| Compound | Space group | Functional | Result | lab value |
|---|---|---|---|---|
| Ba2IrO3 | Immm | r2SCAN | unscreened plasma frequency 3.0 eV; RMS Fermi speed 0.48 ×10⁶ m/s; total DOS at the Fermi level (both spins) 0.27 per eV per atom; electron–phonon mass-enhancement parameter λ 0.08; transport e-ph coupling strength (λ_tr) 0.11; λ_tr-weighted median phonon energy 17 meV | - |
| HfCuGe | I4/mmm | r2SCAN | plasma energy ħω_p along a 4.6 eV; ω_p (E ∥ c) 3.9 eV | - |
| CaZnGa3 | I-4m2 | r2SCAN | unscreened plasma frequency 5.2 eV; RMS Fermi speed 0.99 ×10⁶ m/s; total DOS at the Fermi level (both spins) 0.20 per eV per atom; electron–phonon mass-enhancement parameter λ 0.33; transport e-ph coupling strength (λ_tr) 0.32; λ_tr-weighted median phonon energy 14 meV | - |
| full-Heusler Co2MnGe | - | PBEsol | majority-spin plasma energy 4.6 eV; majority-spin DOS at E_F 0.31 per eV per atom; λ (majority spin) 0.21; transport e-ph coupling strength of majority-spin electrons 0.21 | - |
| WAl5 | P6_322 | r2SCAN | unscreened plasma frequency 4.0 eV; RMS Fermi speed 0.78 ×10⁶ m/s; Allen–Dynes logarithmically averaged phonon energy 26 meV; coupling-weighted RMS phonon energy 31 meV; λ⟨ω²⟩ 160 meV²; energy below which phonons contribute 50% of the EPC constant λ 28 meV | - |
| SrGaGe | P6_3/mmc | r2SCAN | unscreened plasma frequency 2.9 eV; RMS Fermi speed 0.48 ×10⁶ m/s; total DOS at the Fermi level (both spins) 0.34 per eV per atom; electron–phonon mass-enhancement parameter λ 0.74; transport e-ph coupling strength (λ_tr) 0.74; λ_tr-weighted median phonon energy 9.0 meV | SrGaGe (alloy, P6/mmm): electron–phonon coupling constant = 0.53 (by McMillan's formula, McMillan formula from Tc and Debye temperature) |
| MgCu2-type BaPt2 | - | PBEsol with spin–orbit coupling | unscreened plasma frequency 3.5 eV; RMS Fermi speed 0.44 ×10⁶ m/s; Allen–Dynes logarithmically averaged phonon energy 10 meV; coupling-weighted RMS phonon energy 11 meV; λ⟨ω²⟩ 41 meV²; energy below which phonons contribute 50% of the EPC constant λ 11 meV | - |
| Sc8As4S3 | C2/m | r2SCAN | unscreened plasma frequency 2.9 eV; RMS Fermi speed 0.37 ×10⁶ m/s; total DOS at the Fermi level (both spins) 0.49 per eV per atom; electron–phonon mass-enhancement parameter λ 0.31; transport e-ph coupling strength (λ_tr) 0.36; λ_tr-weighted median phonon energy 23 meV | - |